{"formula": "indium(III) selenide (In2Se3)", "sg": "C2", "xc": "HSE06", "computed bandgap [eV]": 1.3, "measured": "In2Se3 (α): band gap = 1.2 eV"}
{"formula": "Zn2Sn2Sb3As", "sg": "C2", "xc": "r2SCAN+rVV10", "B_0 [GPa]": 53}
{"formula": "Hf2Zr2CN3", "sg": "R-3m", "case": "(01-18) surface", "xc": "r2SCAN", "work function [eV]": 2.4}
{"formula": "MgHf3S6", "sg": "I41/amd", "xc": "r2SCAN+rVV10, from the Fermi surface", "average plasma frequency ω_p [eV]": 2.34}
{"formula": "SnI3", "sg": "R-3c", "xc": "r2SCAN+rVV10", "formation enthalpy [eV/atom]": -0.3}
{"formula": "Cs11BaYZr5As12", "sg": "P1", "xc": "r2SCAN", "volume per atom [A^3/atom]": 40}
{"formula": "PmPt2B2C", "sg": "P4/mmm", "xc": "r2SCAN", "remark": "4f levels left out", "computed bandgap [eV]": 0.0}
{"formula": "FeAlO2(OH)2", "sg": "Pmn21", "xc": "r2SCAN+rVV10", "site magnetic moment (max.) [Bohr magnetons]": 3.78, "saturation magnetization [T]": 0.00, "magnetic energy difference ΔE = E_other − E_FM (lowest-energy other order) [meV per magnetic atom]": -206}
{"formula": "SbSe", "sg": "P21/m", "case": "temperature: 300", "xc": "Boltzmann equation in r2SCAN+rVV10", "isotropic average of the lattice thermal conductivity tensor at 300 K (Boltzmann transport, r2SCAN meta-GGA) [W m⁻¹ K⁻¹]": 1.47, "lowest principal lattice thermal conductivity at 300 K from the phonon Boltzmann equation with r2SCAN force constants [W m⁻¹ K⁻¹]": 0.58, "lattice thermal conductivity anisotropy ratio κ_max/κ_min at 300 K (BTE, r2SCAN)": 4.89, "mean phonon Γ/ω at 300 K (r2SCAN BTE) [%]": 5.16, "fraction of the phonon thermal conductivity carried by interband tunneling at 300 K (r2SCAN BTE) [%]": 9.59}
{"formula": "Fe2CrVO6", "sg": "R3", "xc": "r2SCAN+U", "net magnetization [Bohr magnetons per atom]": 0.5}
{"formula": "Na5Cd12In12", "sg": "I-43m", "xc": "r2SCAN", "formation enthalpy [eV/atom]": -0.1}
{"formula": "NaAsSe2", "sg": "Cc", "xc": "r2SCAN+rVV10", "computed bandgap [eV]": 1.2, "measured": "NaAsSe2 (Pc): band gap = 1.75 eV (powder, optical absorption edge)"}